Ti3Zr2N5(001) slab (space group C2/m, monoclinic), d_slab = 9.8 Å by DFT (PBEsol) → density of states within about 0.2 eV of the Fermi level 0.426 states/eV per atom
Pd2GeSi(100) slab (space group Pmn2_1, orthorhombic), d_slab = 3.5 Å by DFT-LDA (remark: doubtful: it includes the strain energy of another functional's geometry) → surface energy 1.34 J/m2
Ga3P3H2 (space group R3m, rhombohedral), ultrathin sheet, 2-layer by HSE06 hybrid DFT → computed band gap 1.35 eV
Mo2WReP4As4 (space group P1, triclinic) by SCAN (remark: doubtful: it includes the strain energy of another functional's geometry) → energy of mixing from WMoP2As2 and ReMoP2As2 in the Cm structure -1.930 meV/atom
GaS (space group R-3m, rhombohedral), ultrathin sheet, 2-layer by DFT-LDA → ionization potential 5.98 eV [measured: GaS (P63/mmc): ionisation energy 6.5 eV (ultraviolet photoemission in ultrahigh vacuum)]
Sc2AlIn3N6 (space group Cm) by DFT (PBEsol) → density 5.351 g/cm³, mean distance to the nearest neighbour 2.016 Å, lattice constant a 5.939 Å, lattice constant b 10.30 Å, lattice constant c 5.874 Å, β of the conventional cell 109.7 °
Sb4S3Se3 (space group P2/m), sheet, 2 layers by PBE+D3(BJ) → electron effective mass 0.14 m_e
Ni2MnSi, (110) slab, ~8 Å thick by vdW-DF-C09 → density of states within about 0.2 eV of the Fermi level 0.600 states/eV per atom, spin polarisation near the Fermi level -8.80 %, largest spin moment on one atom 3.835 μB
Al2Th(11-20) slab (space group P6/mmm, hexagonal), d_slab = 6.6 Å by r2SCAN meta-GGA → mean distance to the nearest neighbour 2.797 Å, distance between the film's outermost nuclei 4.577 Å, shortest distance between two atoms 2.564 Å
HgCaF2I2(11-20) slab (space group R-3m, rhombohedral), d_slab = 5.9 Å by DFT (PBEsol) → ionization potential 6.13 eV
CsGeI3 (space group R3m) by DFT (PBEsol) → volume 40.6 Å³/atom [measured: volume 42.79 Å³/atom (293 K, diffraction)]
C40 NbGe2 by CHGNet 0.3.0 (machine-learned potential) → volume 16.5 Å³/atom
rock-salt HfN (space group Fm-3m, cubic), neutral Hf monovacancy, 32 atoms/cell by DFT (PBEsol) → density of states within about 0.4 eV of the Fermi level 0.290 states/eV per atom
SnSi2C3(100) slab (space group Imm2, orthorhombic), d_slab = 9.7 Å by DFT (PBE) → surface energy 2.27 J/m2
NbO2 (space group I4_1/a, tetragonal), neutral O monovacancy (site 2 of 2), 24 atoms/cell by r2SCAN+rVV10 → computed gap between filled and empty levels 0.000 eV
Ti2ZrPb3O9 (space group Pmm2, orthorhombic) by DFT (PBE) → lattice constant a 3.953 Å, lattice constant b 11.77 Å, lattice constant c 4.628 Å